Calculated properties

CuBr, free-standing 2D crystal | vdW-DF | electron affinity: 3.85 eV
CuPt-ordered GaAs0.5Sb0.5 [R3m] | LDA | volume: 25.0 Å³ per atom
MgO2 [R-3m], +5.4% [1-100]/[0001] shear strain | LDA | theoretical band gap: 2.52 eV; vs experiment: MgO2 (Pa-3): optical gap 4.41 eV (nanostructure, UV-Vis absorption)
HfSi4C3Ge2 [P3m1] | MACE-MPA-0 (machine-learned potential) | volume: 14.1 Å³ per atom